| crystal | symmetry | system | method | remark | result | experiment |
|---|---|---|---|---|---|---|
| TlCuHfSe3 | Cmcm | (010) surface | r²SCAN | - | VBM depth below vacuum 3.89 eV | - |
| Ba₂SrTeO₆ | R3̄ | - | HSE06, of the electrons alone, at long wavelengths | - | birefringence 0.011; refraction index 1.868 | - |
| Au₈(AsO₄)₇(PO₄) | C2 | - | r²SCAN | - | calculated E_gap 2.30 eV | - |
| HgMoO₄ | C2/c | - | an optimally tuned hybrid with spin-orbit coupling | - | calculated E_gap 3.85 eV | - |
| Cu₂HgSiTe₂Se₂ | C2 | - | r²SCAN | - | average volume per atom 25.1 Å^3/atom | - |
| fcc Pb(111) slab | - | - | r²SCAN | - | vacuum work function 3.59 eV | work function = 3.8 eV ((111) face, 78 K, constant-current STS of field emission resonances) |
| Sr2La2O5 | Cmce | (110) surface | r²SCAN+rVV10 | may be polar | surface energy σ 1.36 J/m² | - |
| La₄PdIn₁₂ | Im3̄m | - | r²SCAN | - | average volume per atom 26.0 Å^3/atom | - |
| Zr₃ZnN | Cmcm | - | r²SCAN | - | Wulff-averaged surface energy 1.916 J/m²; area fraction of the dominant facet family in the Wulff shape 26 %; degree of flatness of the equilibrium particle shape 1.14; particle elongation (Gibbs–Wulff construction) 1; ECS sphericity 0.95; energy of formation for a particle 5 nanometres in size -0.753 eV atom⁻¹ | - |
| Ca₂Ni₆P₃(101̄0) slab | P6̄2m | - | r²SCAN | on (10−10), C next to Ca, H to Ni | r2SCAN E_act for CH₄_ads dissociation 1.34 eV; r2SCAN CH₄(g) dissociative chemisorption barrier 1.111 eV; r2SCAN energy of CH₄ fragments coadsorbed on neighboring sites 1.07 eV; r2SCAN transition-state energy for CH₄ dissociation 1.11 eV | - |
| KBaNbS₄ | Pnma | Hᵢ center | r²SCAN+rVV10, against HSE06's band edges | - | deepest defect level measured from the nearest band edge 1.04 eV; donor ionization energy 1.04 eV; acceptor level above the VBM 1.93 eV; E_f(H_i⁺, E_F = E_VBM) -0.13 eV | - |
| AgZn₂GaSe₄ | I4̄2m | - | a fit to the RPA's screening (on r²SCAN's bands) | - | screening parameter μ 1.22 Å⁻¹ | - |
| Ga₂S₃ | R3̄c | - | the study of doping limits (r²SCAN+rVV10, against HSE06's band edges) | - | n-type doping limit (E_CBM − E_F) 0.01 eV; E_F − E_V at the p-type doping limit 0.50 eV | - |
| TaRhGa(101̄0) slab | P6̄2m | - | r²SCAN | - | surface energy σ 2.23 J/m² | - |
| rock-salt TiC(100) slab | Fm3̄m | - | RPBE | on (100), O next to Ti, H to C | RPBE dissociative adsorption energy of H₂O (adjacent fragments) -0.08 eV | - |
| TlAg₂₃S₈F₈(101) slab | P1 | - | r²SCAN | - | surface energy σ 0.32 J/m² | - |
| CsNd2CuSe4 | Cmcm | - | r²SCAN | - | density 5.69 g cm⁻³; E_compound − E_competing phases -19 meV atom⁻¹ | - |
| Na₆MnTe₄ | P6₃mc | - | r²SCAN+rVV10 | - | average volume per atom 30.0 Å^3/atom | volume = 31.36 Å³/atom (diffraction) |
| CuPd5Te8 | F-43m | (310) surface | r²SCAN | - | vacuum work function 4.92 eV | - |
| NaAlSeS | I2₁2₁2₁ | - | r²SCAN | - | density 2.77 g cm⁻³; cohesive energy (E_coh) 3.86 eV atom⁻¹ | - |
| Cu₃RuO₆ | R3̄ | neutral V_O center, O-rich growth conditions | r²SCAN | - | formation energy E_f 1.54 eV | - |
| Mg₂IrO₄ | C222₁ | - | r²SCAN | - | bulk modulus B_0 164 GPa | - |
| LaCu₅Ga₇ | Imm2 | - | r²SCAN | - | average volume per atom 15.3 Å^3/atom | - |
| TlBi | P2₁/m | - | r²SCAN+rVV10 | - | ΔH_f 0.00 eV atom⁻¹ | - |